Computed values

Crystal  Symmetry  experiment  Theory  Result
BaV<sub>2</sub>O<sub>5</sub>F  P1, no. 1  -  r2SCAN+U  calculated energy gap 1.64 eV
MnIrTe  F-43m, no. 216  -  r2SCAN meta-GGA  formation energy per atom -0.27 eV/atom
NiWO<sub>4</sub> (nickel tungstate)  P2/c, no. 13  NiWO4 (P2/c): smallest direct gap = 3.0 eV (nanostructure, UV-Vis-NIR absorbance)  r2SCAN+U  calculated smallest direct band-gap energy E<sub>g</sub>,dir 3.29 eV
Sr3Nb2V2O12  Amm2  -  r2SCAN+U  mass density 5.19 g/cm³
ordered Hf<sub>0.5</sub>Ti<sub>0.5</sub>O<sub>2</sub>  I4<sub>1</sub>/a, no. 88  Hf0.5Ti0.5O2 (Pbcn): density = 7.21 g/cm³  DFT (PBE)  mass density 7.38 g/cm³; energy above the convex hull of competing phases 33 meV/atom; atomization energy per atom 7.26 eV/atom
K<sub>2</sub>Si<sub>2</sub>O<sub>5</sub> (potassium disilicate)  I2<sub>1</sub>3, no. 199  K2Si2O5 (phase not stated): density = 2.456 g/cm³ (298 K)  r2SCAN meta-GGA  mass density 2.44 g/cm³; energy above the convex hull of competing phases 84 meV/atom; atomization energy per atom 5.46 eV/atom
LuPdAl  P63/mmc  -  r2SCAN meta-GGA  net spin moment 0.00 μB/atom
Gd<sub>2</sub>ONF  P2/m, no. 10  -  r2SCAN meta-GGA  mean atomic volume 14.5 Å^3/atom